Formula, Space group, Case, measured, Functional, Remark, Result
herzenbergite (SnS), -, uniaxial strain ε = +1% along [001], -, DFT-r2SCAN, -, maximum first-shell S–neighbour separation r_max 2.638 Å; average Poisson strain -0.312 %
CaSbO2Cl, P21/m, -, -, SevenNet-0 (machine-learned potential), without LO-TO splitting, highest-frequency Γ mode without LO–TO splitting 587 cm^-1
GeSnS2Se2, Pm, -, -, DFT-r2SCAN, doubtful: it includes the strain energy of another functional's geometry, enthalpy of formation -0.30 eV/atom
Mg3Zn2S5, R3m, on the lattice of Cd3Zn2S5, -, HSE12, -, calculated bandgap energy 3.68 eV
Co5Pt, Cmmm, -, -, DFT-r2SCAN, -, net magnetization 1.66 Bohr magnetons per atom
CaSeO4, I41/amd, -, -, evGW@r2SCAN, -, calculated minimum direct band gap 8.119 eV
BN, F-43m, +3.6% uniaxial strain along [111], -, non-SCC DFTB (tight binding), -, strain energy 14.62 meV atom⁻¹; longitudinal stress in uniaxial tension (+) or compression (−) 18.84 GPa
HfInSeS, R3m, -, -, DFT-PBEsol, -, mean density of states in a window of roughly ±0.2 eV centred on EF 0.420 states/eV per atom; ⟨vF⟩ 5.112 10⁵ m/s; intraband plasma frequency ωp (isotropic average) 3.774 eV; Drude plasma frequency for light polarized in the basal plane 4.342 eV; Drude plasma frequency for light polarized along c 2.239 eV; direction-averaged ρλ 20.05 10⁻¹⁶ Ω m²
ZrFe5, F-43m, 5 GPa, -, DFT-HSE06, -, net magnetization 2.04 Bohr magnetons per atom
RuNbCN, Amm2, with the lattice vectors of RuMoCN, -, r2SCAN+SOC, "doubtful: the average over energy may be far from the value at the Fermi level itself, and can even change the other way", mean density of states in a window of roughly ±0.2 eV centred on EF 0.464 states/eV per atom
AgTlSe2, R-3m, -, -, PET-MAD-S 1.6 (machine-learned potential), -, wavenumber of the lowest-lying optical phonon at the Brillouin zone centre (negative if imaginary) 47.52 cm^-1
Ti3RePt2, P4/mmm, -, -, PET-OMat-S (machine-learned potential), without LO-TO splitting, highest-frequency Γ mode without LO–TO splitting 307 cm^-1
Pb3S2Se, Immm, -, -, rVV10, -, enthalpy of formation -0.65 eV/atom
BaLaCoO4, I4mm, -, -, AM05, -, atomic volume 13.8 Å³/atom
La3Cu2, Fmmm, -, -, MACE-MPA-0 (machine-learned potential), -, atomic volume 26.8 Å³/atom
Pb3CdSn2Se6, Amm2, -, -, DFT-HSE06, -, atomic volume 27.9 Å³/atom
TaMoSe2Te2, P3m1, -, -, r2SCAN+rVV10, without LO-TO splitting, highest-frequency Γ mode without LO–TO splitting 314 cm^-1
Na3TeF, Pm-3m, uniaxial strain ε = +3.6% along [111], -, r2SCAN+D4, without LO-TO splitting, highest-frequency Γ mode without LO–TO splitting 234 cm^-1
TiTaNbIr, F-43m, -, -, WC, -, enthalpy of formation -0.49 eV/atom
TiNbN, P4/nmm, -, -, BEEF-vdW, -, calculated bandgap energy 0.00 eV
Mg2ZrIn, C2/m, -, -, DFT-HSE06, -, calculated bandgap energy 0.00 eV
Be2Ge2PBi3, C2, -, -, DFT (LDA), -, mean density of states in a window of roughly ±0.4 eV centred on EF 0.099 states/eV per atom
Sr2Au3Pb, R-3m, -, -, DFT-HSE06, -, mean density of states in a window of roughly ±0.2 eV centred on EF 0.371 states/eV per atom
LaLiSTe, R-3m, +0.75% isotropic strain within the (10-10) plane, -, r2SCAN+SOC, -, atomic volume 28.1 Å³/atom
trigonal Se, P3121, shear strain of +2.25% between the [0001] and [1-100] directions, unstrained Se (P3221): smallest direct gap = 1.95 eV (at an unstated temperature), rev-vdW-DF2, doubtful: two programs disagree under rev-vdW-DF2, calculated minimum direct band gap 0.664 eV
ordered Ge0.25Si0.75, P-4m2, 0.5 GPa, -, DFT-PBEsol, -, calculated bandgap energy 0.24 eV
Mg2PtCu, Fm-3m, -, -, rSCAN, -, calculated bandgap energy 0.00 eV
HgZnTe2, I-42d, at 3 GPa, -, PET-OMAD-S (machine-learned potential), -, wavenumber of the lowest-lying optical phonon at the Brillouin zone centre (negative if imaginary) 10.14 cm^-1
Y3Ni2O6, I4/mmm, -, -, PBEsol+U, -, mean density of states in a window of roughly ±0.4 eV centred on EF 0.177 states/eV per atom
NbMoN, Pmn21, -, -, DFT-PBEsol, -, K0 294 GPa
CuSiO3, Pmma, -1.5% uniaxial strain along [010], "CuSiO3 (orthorhombic, CuGeO3 type, Pmma): a = 8.774, b = 2.833, c = 4.636 Å (powder, standard setting, X-ray diffraction, on the paper's own axes)", r2SCAN+D3(BJ), not the ground state, cell length a 8.585 Å; lattice parameter b 2.786 Å; lattice constant c 4.665 Å; calculated density 4.156 g/cm3; average nearest-neighbour interatomic distance 1.680 Å; min. Si–1NN distance 1.614 Å
AgGa2AsTe2, I-4m2, -, -, DFT-HSE06, -, calculated minimum direct band gap 0.685 eV